* MgCdSe2 (P-4m2), Br substituting for Se, 1 in 16: HSE06 calculated maximum gap around the Fermi energy 2.295 eV, calculated energy gap between occupied and unoccupied states 0.000 eV
* K2HgCl4 (No. 12): HSE06 closest atom–atom distance 2.419 Å
* V4Pt5Au (No. 123): PBEsol atomic volume 14.2 A^3/atom
* CrRuIrGa(110) slab (No. 216), 10.5 Å slab: LDA (remark: not the ground state) DOS within ~0.2 eV of E_F 1.087 states/eV per atom, spin polarisation near the Fermi level 51.87 %, largest local spin magnetic moment μ_spin 1.914 μ_B
* PtN2 (No. 205), Ir_Pt, 1 of 8 replaced: LDA (remark: doubtful: it includes the strain energy of another functional's geometry) substitution energy E_sub 0.37 eV
* V2GaC MAX phase, Al_Ga, 1 of 8 replaced: LDA (remark: doubtful: it includes the strain energy of another functional's geometry) substitution energy E_sub 0.09 eV
* YRuGa (No. 187), V_Ru×, 36-atom supercell, elemental reference states: r2SCAN E_form 0.98 eV
* AgCu9(110) slab (No. 47), 4.2 Å slab: HSE06 calculated electronic band gap 0.00 eV
* HfAu4Hg (C2/m): r2SCAN (remark: doubtful: it relaxed to a cell whose proportions differ from the given one's by over 8%) DOS within ~0.4 eV of E_F 0.311 states/eV per atom
* KSrBr3 (Cmcm), Se substituting for Br (next to 2 K and 2 Sr), 1 in 18: PBEsol net spin magnetic moment per cell 1 μ_B, largest local spin magnetic moment μ_spin 0.709 μ_B
* InAl5Sb6 (No. 156), Al_i×, 48-atom supercell, elemental reference states: HSE06 (remark: doubtful: it includes the strain energy of another functional's geometry) E_form 2.63 eV
* LiBa3Ru2O9 (P-3m1): r2SCAN a 5.675 Å, c-axis length 6.987 Å
* Cs2AgIrCl6 (Fm-3m), (110) surface, 14.2 Å film: sX-LDA electron affinity χ 5.07 eV
* ReO3-type WO3, Pt_W, dopant: Pt, 25%: r2SCAN net spin magnetic moment per cell 2 μ_B, largest local spin magnetic moment μ_spin 0.507 μ_B
* Ni7PdPt8 (No. 139), pair in the middle configuration: CHGNet 0.3.0 (machine-learned potential) defect–defect interaction energy (negative if attractive) -0.029 eV
* Hf2Zr2N3 (No. 2), V_N× (next to 2 Hf and 4 Zr), 28-atom simulation cell: r2SCAN+SOC DOS within ~0.4 eV of E_F 0.379 states/eV per atom
* rhombohedral LaNiO3(11-20) slab, 8.1 Å slab: PBEsol DOS within ~0.2 eV of E_F 0.445 states/eV per atom, spin polarisation near the Fermi level 17.18 %, largest local spin magnetic moment μ_spin 0.528 μ_B
* ZrPd4Zn5 (P4/mmm), neutral Pd vacancy (next to 5 Pd, 8 Zn and 1 Zr), 40-atom cell: r2SCAN DOS within ~0.4 eV of E_F 0.424 states/eV per atom
* LaY4Se5 (R-3m), neutral N interstitial, 30-atom cell: PBEsol DOS within ~0.4 eV of E_F 0.425 states/eV per atom
* Ti5NbC2N4 (P3m1), neutral Nb-on-Ti antisite (site 4 of 5), 48-atom cell, from the pure elements: TM (remark: doubtful: it includes the strain energy of another functional's geometry) E_form 1.34 eV
* Sb3Se2S (No. 1): PET-MAD-S 1.6 (machine-learned potential) (remark: doubtful: it includes the strain energy of another functional's geometry) ΔH_mix relative to SbSe (Imm2) and SbS (Imm2) 2.405 meV atom⁻¹
* Sc3GaO (No. 194), Sn_Ga, 1 of 6 replaced: r2SCAN DOS within ~0.4 eV of E_F 0.777 states/eV per atom
* NaDySe2 (R-3m): HSE06 total magnetic moment per atom 1.25 μB/atom
* Ag2GeS2Se (No. 36): PET-OMat-S (machine-learned potential) K_0 49 GPa
* NiTiO3 (No. 161), F_O, 1 of 24 replaced: r2SCAN+rVV10 (remark: not the ground state) calculated maximum gap around the Fermi energy 1.703 eV, calculated energy gap between occupied and unoccupied states 0.124 eV
* HfAuAg (P4/mmm): r2SCAN a 3.539 Å, c-axis length 8.785 Å, mass density 14.59 g/cm³, average nearest-neighbor distance 2.887 Å, closest atom–atom distance 2.878 Å
* ordered In0.5Al0.5S (No. 5): mBEEF reciprocal of the direction-averaged inverse hole effective mass 1.020 m₀
* Fe5Co2 (R-3m), (10-11) surface, 10.1 Å film: r2SCAN calculated electronic band gap 0.00 eV
* AgCu4In (No. 216), In_Cu×, 24-atom supercell, elemental reference states: r2SCAN (remark: doubtful) E_form 0.27 eV
* MgY3Ag4 (No. 123), V_Ag×, 32-atom simulation cell: BEEF-vdW DOS within ~0.4 eV of E_F 0.830 states/eV per atom
* BaZrO3 (No. 140): LDA (remark: doubtful: it includes the strain energy of another functional's geometry) ΔH_f -3.79 eV/atom; vs observed: BaZrO3 (Pm-3m): formation enthalpy = -1780 kJ/mol (298 K, Barin's thermochemical tables)
* Mg3CdSn2O8 (No. 6): r2SCAN conduction-band effective mass 0.30 m₀